DFT results

We ran DFT-LDA on orthorhombic BaSrTiSnO6 (Pmmm, #47) (-1.2% biaxial strain in the (100) plane) and found that its lattice constant a is 4.025 Å, its lattice constant b is 5.553 Å, its lattice constant c is 5.576 Å, its density is 6.495 g/cm³, its mean distance to the nearest neighbour is 2.117 Å and its shortest distance from Sr to its first shell of neighbours is 2.776 Å.

We ran DFT-LDA on monoclinic Cd5Hg3Te8 (Pm, #6) (Pm order with 50% unlike pairs) and found that its energy of formation is -0.27 eV/atom.

We ran PBEsol+SOC on rhombohedral MgAg (R-3m, #166) (-4.5% biaxial strain in the (0001) plane) and found that its calculated band gap is 0.00 eV. Measurements on unstrained MgAg (Pm-3m) find a band gap of 0 eV (metallic, no gap).

We ran rev-vdW-DF2 on hexagonal MoReS2Se2 (P-6m2, #187) and found that its energy of formation is -0.56 eV/atom.

When hexagonal CuO (P6_3/mmc, #194) is calculated with DFT (PBE), the calculated band gap is 0.00 eV.

When orthorhombic SrPdGa3 (Cmcm, #63) (+1% uniaxial strain along [100]) is calculated with WC, the density of states within about 0.2 eV of the Fermi level is 0.307 states/eV per atom.

We ran DFT (PBEsol) on rhombohedral Cs3LuCl3Br3 (R3m, #160) (at 1 GPa) and found that its hole mass (harmonic mean over directions) is 2.232 m_e.

We ran r2SCAN meta-GGA on trigonal Ti2V3MoN6 (P3m1, #156) (remark: doubtful: it includes the strain energy of another functional's geometry) and found that its energy of formation is -1.26 eV/atom.

When Cs4PF (Pmn21) is calculated with DFT-LDA, the calculated band gap is 0.00 eV.

We ran r2SCAN meta-GGA on tetragonal CuPt (P4/mmm, #123) and found that its density of states within about 0.2 eV of the Fermi level is 0.827 states/eV per atom.

When NbAl (Cmmm) is calculated with DFT (PBEsol), the calculated band gap is 0.00 eV.

When trigonal Te (P3_121, #152) is calculated with PBE+D3(BJ) (remark: without LO-TO splitting), the top optical phonon is 127 cm-1. Measurements on it find a highest zone-centre phonon of 142 cm⁻¹ (Raman).